{"formula": "fluorite-type lanthanum dihydride", "sg": "Fm3̄m", "xc": "PBE", "volume [Å³ per atom]": 15.1, "measured": "volume 15.09 Å³/atom (diffraction)"}
{"formula": "sphalerite zinc selenide", "case": "-1% uniaxial strain along [001]", "xc": "HSE06@PBE", "calculated minimum direct band gap [eV]": 2.348, "measured": "unstrained ZnSe (zincblende, F-43m): band gap 2.82 eV (0 K)"}
{"formula": "β-sodium azide", "xc": "r2SCAN", "hole effective mass (harmonic mean over directions) [m_0]": 2.119}
{"formula": "TaNbMoC₂", "sg": "R3m", "xc": "r2SCAN", "volume [Å³ per atom]": 12.4}
{"formula": "GaAl2N3", "sg": "P3m1", "xc": "LDA (VWN)", "calculated band gap [eV]": 3.02, "measured": "GaAl2N3 (alloy, P63mc): band gap 4.87 eV (film, optical transmittance and reflectance)"}
{"formula": "Ta₂NbCN₂", "sg": "P6̄m2", "xc": "PET-MAD-S 1.6 (machine-learned potential)", "min. optical phonon freq. at Γ (imag. as negative) [cm-1]": 100.6}
{"formula": "tungsten monoboride", "sg": "P6̄m2", "xc": "PBEsol", "C13 [GPa]": 233.2, "C33 [GPa]": 507.0, "C44 [GPa]": 92.42, "isotropic Poisson ratio (VRH)": 0.372, "speed of sound (longitudinal, polycrystalline) [km s⁻¹]": 5.425, "polycrystalline transverse sound velocity [km s⁻¹]": 2.452}
{"formula": "Rb₃VO₈", "sg": "I4̄2m", "xc": "r2SCAN", "volume [Å³ per atom]": 15.9}
{"formula": "WTiN", "sg": "R3m", "case": "on the lattice of WMoN", "xc": "LDA", "calculated band gap [eV]": 0.00}
{"formula": "GaAlN2", "sg": "P3m1", "case": "+1% biaxial strain in the (11-20) plane", "xc": "PBEsol", "conduction-band effective mass [m_0]": 0.23}
{"formula": "cubic aluminum arsenide", "case": "at 2 GPa", "xc": "GFN1-xTB (tight binding)", "volume [Å³ per atom]": 21.1, "measured": "AlAs (F-43m) at ambient pressure: volume 22.67 Å³/atom (diffraction)"}
{"formula": "iridium oxide", "sg": "P4₂/mnm", "case": "-1.5% biaxial strain in the (100) plane", "xc": "PBEsol", "N(E) within ~0.2 eV of EF [states/eV per atom]": 0.469, "ħω_p (directional average) [eV]": 3.980, "ρ0λ averaged over transport directions [10⁻¹⁶ Ω m²]": 11.72, "energy difference ΔE with respect to the unstrained lattice [meV atom⁻¹]": 5.127, "direction-averaged in-plane stress σip (positive for tension) [GPa]": -5.198}